{"formula": "Mg3ZnO4 (magnesium zinc oxide)", "sg": "Cmmm", "case": "-3% biaxial (001) strain at constant perpendicular cell length", "xc": "LDA", "calculated band gap E_g [eV]": 3.77}
{"formula": "KLiNb2O6 (potassium lithium niobium oxide)", "sg": "C2", "case": "biaxial ε_∥ = +2.4%, (001) plane", "xc": "PBEsol", "calculated band gap E_g [eV]": 3.26}
{"formula": "sodium lanthanum titanate", "sg": "Amm2", "xc": "LDA", "calculated band gap E_g [eV]": 1.91}
{"formula": "LiCuZr4S8 (lithium copper zirconium sulfide)", "sg": "F-43m", "xc": "r2SCAN", "calculated band gap E_g [eV]": 0.00}
{"formula": "CdCoO2 (cadmium cobalt oxide)", "sg": "R-3m", "case": "biaxial ε_∥ = +2.4%, (0001) plane", "xc": "PBEsol", "calculated band gap E_g [eV]": 0.00}
{"formula": "Al2PAs", "sg": "R3m", "xc": "r2SCAN", "calculated band gap E_g [eV]": 1.72}
{"formula": "lanthanum zinc titanate", "sg": "Fm-3m", "xc": "HSE06", "calculated band gap E_g [eV]": 3.94, "experiment": "La2ZnTiO6 (P21/c): band gap 3.9 eV (powder, diffuse reflectance)"}
{"formula": "SnSi3C4", "sg": "P3m1", "case": "+2.25% biaxial (0001) strain at constant perpendicular cell length", "xc": "HSE06@PBE", "calculated band gap E_g [eV]": 2.15}